{"compound": "V5Si3", "space_group": "I4/mcm", "method": "DFT (PBEsol)", "volume [A^3/atom]": 13, "experiment": "volume = 13.21 Å³/atom (diffraction)"}
{"compound": "Zr2SiAsTe2", "space_group": "P-4m2", "system": "(001) surface", "method": "r2SCAN meta-GGA", "surface energy per unit area [J m⁻²]": 0.1}
{"compound": "BiCd4O(BO3)3", "space_group": "Cm", "system": "(010) slab, atoms: as cut", "method": "r²SCAN+rVV10", "remark": "a learned potential puts a cut that couldn't be used 0.59 J/m² lower", "IE (semilocal DFT) [eV]": 7.64, "χ (semilocal DFT) [eV]": 4.93}
{"compound": "rock-salt zirconium monocarbide", "space_group": "Fm-3m", "system": "(100) slab, slab: large", "method": "r2SCAN meta-GGA", "r2SCAN-calculated fluorine adsorption energy ΔE_F [eV]": -0.818}
{"compound": "LuNi", "space_group": "Pnma", "method": "r²SCAN+rVV10", "volume [A^3/atom]": 18}
{"compound": "wurtzite-derived orthorhombic zinc tin nitride", "space_group": "Pna21", "method": "HSE06 hybrid DFT", "theoretical bandgap energy [eV]": 1.4}
{"compound": "Sr7PbRh8Te8O48", "space_group": "P1", "method": "HSE06 hybrid DFT", "theoretical bandgap energy [eV]": 1.9}
{"compound": "platinum sesquisulfide", "space_group": "C2/m", "method": "r²SCAN+D4", "volume [A^3/atom]": 19}
{"compound": "Li8As2Se", "space_group": "R-3m", "method": "HSE06 hybrid DFT", "theoretical bandgap energy [eV]": 2.0}
{"compound": "La3AlO", "space_group": "Pm-3m", "method": "r²SCAN+rVV10", "compression modulus [GPa]": 73}
{"compound": "perovskite bismuth indate", "space_group": "Pna21", "method": "HSE06 hybrid DFT", "theoretical direct band gap [eV]": 4.26}
{"compound": "InAsSe", "space_group": "C2/m", "system": "neutral Se-site vacancy", "method": "r²SCAN+rVV10", "change in total cell magnetization due to one vacancy [μB]": 0.00}
{"compound": "CaMoO4", "space_group": "I41/amd", "system": "(100) surface", "method": "r²SCAN+rVV10", "χ (semilocal DFT) [eV]": 3.97, "IE (semilocal DFT) [eV]": 8.15}
{"compound": "Al4Si", "space_group": "I4/m", "method": "r2SCAN meta-GGA", "volume [A^3/atom]": 15}
{"compound": "ordered MgGe0.5Si0.5N2", "space_group": "Pmn21", "method": "r2SCAN meta-GGA", "volume [A^3/atom]": 11}
{"compound": "10H-zinc(II) sulfide", "method": "r2SCAN meta-GGA", "density [g cm⁻³]": 4.13, "formation energy ΔEcp relative to the most competing phases [meV atom⁻¹]": -599, "E_coh [eV/atom]": 3.19, "experiment": "ZnS (phase not stated): density = 4.06 g/cm³ (298 K), cohesive energy = 3.16 eV per atom"}